Calculated properties

Task: estimate the DFT (PBEsol) result for zinc-blende SiGe (under biaxial strain of +0.8% in the (001) plane).
Answer: static dielectric constant κ 15

Q: What does DFT (PBEsol) give for ilmenite-type zinc metagermanate in R$\bar{3}$, no. 148?
A: The conduction-band effective mass is 0.23 m_0.

Q: What does vdW-DF give for Sr2ZrSnO6 in Amm2?
A: The conduction-band effective mass is 0.31 m_0.

Task: estimate the DFT (PBEsol) result for CdAl in R$\bar{3}$m, no. 166.
Answer: V/N 19 A^3/atom

Q: What does DFT (PBE) give for Au$_4$Ag$_2$Pd$_3$Sb$_3$ in P3m1, no. 156 (lattice fixed to that of Au$_4$Cu$_2$Pd$_3$Sb$_3$)?
A: The average nearest-neighbor distance is 2.631 Å and the mean distance between the Ag site and its first-shell neighbors is 2.700 Å.

Q: What does CHGNet 0.3.0 (machine-learned potential) give for rock-salt YAs in Fm-3m (-0.75% uniaxial strain along [001])?
A: The ΔE vs. the undeformed cell is 0.402 meV/atom and the uniaxial normal stress (compression negative) is -0.661 GPa.

Q: What does DFT (PBE) give for CoNiGeSi in Pmc2$_1$, no. 26 (under uniaxial strain of +3% in the [100] direction)?
A: The longest Ni–neighbour distance in the first coordination sphere is 2.821 Å and the mean transverse strain ε$_{trans}$ is -1.241 %.

In experiments on unstrained CaF2 (Fm-3m), the density is 3.18 g/cm³ (natural).
Task: estimate the DFT (r2SCAN) result for fluorite calcium fluoride (under uniaxial strain of -0.75% in the [110] direction).
Answer: density 3.210 g cm⁻³, average nearest-neighbor distance 2.352 Å, minimum first-shell distance around Ca 2.352 Å, longest Ca–neighbour distance in the first coordination sphere 2.364 Å and mean transverse strain ε$_{trans}$ 0.235 %

Q: What does PBEsol+D3(BJ) give for Cu$_2$ZnSnSSe$_3$ in Cm, no. 8 (under biaxial strain of +2% in the (001) plane)?
A: The ΔE vs. the undeformed cell is 3.662 meV/atom and the half-trace of the in-plane stress tensor (compression negative) is 1.383 GPa.

Task: estimate the DFT (PBEsol) result for MgGeSi$_2$P$_4$ in I$\bar{4}$, no. 82.
Answer: lattice constant a 5.889 Å, c-axis length 9.266 Å, density 2.863 g cm⁻³ and average nearest-neighbor distance 2.322 Å

Q: What does rVV10 give for Pb$_2$CoZnO$_4$ in P4/mmm, no. 123?
A: The magnetization M is 0.3 μB per atom.

Measurements on unstrained FeSi (cubic B20, P213) find a highest zone-centre phonon of 454 cm⁻¹ (single crystal, 4 K, far-infrared reflectivity).
Q: What does DFT (PBEsol) give for epsilon-iron monosilicide (under uniaxial strain of +0.8% in the [111] direction) (remark: without LO-TO splitting)?
A: The maximum zone-center phonon frequency (no LO-TO splitting) is 480 cm^-1.

Q: What does DFT (PBE) give for HfZr$_2$NbO$_8$ in Pmm2, no. 25 ((001) biaxial strain, ε$_∥$ = +3.6%, ε$_⊥$ = 0) (remark: doubtful: the average over energy may be far from the value at the Fermi level itself, and can even change the other way)?
A: The DOS within ~0.4 eV of E$_F$ is 0.253 states/eV per atom.

Q: What does DFT (r2SCAN) give for HfCr$_3$N$_4$ in Pm$\bar{3}$m, no. 221 (remark: not the ground state)?
A: The DOS within ~0.2 eV of E$_F$ is 0.195 states/eV per atom, the degree of spin polarisation around E$_F$ is 3.88 % and the highest spin magnetic moment among all atomic sites is 2.799 μB.

Q: What does DFT (r2SCAN) give for KGaSe$_2$ in I$\bar{4}$2d, no. 122 (under biaxial strain of +0.8% in the (001) plane)?
A: The calculated smallest valence-to-conduction band gap at the same k-point is 2.218 eV.

Q: What does DFT (PBE) give for RuNiCo$_2$ in P4/mmm, no. 123 (under 6 GPa)?
A: The lattice constant a is 2.948 Å, the c-axis length is 5.314 Å, the density is 9.983 g cm⁻³, the average nearest-neighbor distance is 2.446 Å and the Co-site bond length averaged over the 14 nearest neighbours is 2.635 Å.

Q: What does DFT (PBEsol) give for a nanosheet of cadmium(II) fluoride?
A: The calculated smallest valence-to-conduction band gap at the same k-point is 3.797 eV.

In the lab, Li2ZrO3 (C2/c) shows a smallest direct gap of 5.5 eV (powder, UV-vis diffuse reflectance).
Task: estimate the hybrid DFT (HSE06) result for monoclinic Li2ZrO3 in C2/c.
Answer: calculated smallest valence-to-conduction band gap at the same k-point 5.576 eV

Task: estimate the optB88-vdW result for a nanosheet of HfSn$_2$Se$_6$.
Answer: ionisation energy 6.4 eV

Q: What does r2SCAN+rVV10 give for TiSnS$_4$ in P$\bar{3}$m1, no. 164 (under biaxial strain of +1.6% in the (0001) plane)?
A: The lowest optical phonon frequency at Γ (imaginary shown as negative) is 29.18 cm^-1.

Task: estimate the PET-MAD-S 1.6+D3(BJ) (machine-learned potential) result for AuAlSSe in Cc, no. 9 (remark: without LO-TO splitting).
Answer: maximum zone-center phonon frequency (no LO-TO splitting) 440 cm^-1

Task: estimate the PET-OMat-S (machine-learned potential) result for Ti$_2$TaMoCo$_8$ in P3m1, no. 156.
Answer: V/N 12 A^3/atom

In the lab, GaN (P63mc) shows a highest zone-centre phonon of 692 cm⁻¹ (300 K, inelastic x-ray scattering).
Task: estimate the DFT-LDA result for α-gallium(III) nitride (remark: without LO-TO splitting).
Answer: maximum zone-center phonon frequency (no LO-TO splitting) 720 cm^-1

Task: estimate the PET-OMat-S (machine-learned potential) result for CrTi$_4$NbN$_6$ in P$\bar{3}$m1, no. 164 (under uniaxial strain of -1% in the [0001] direction).
Answer: V/N 10 A^3/atom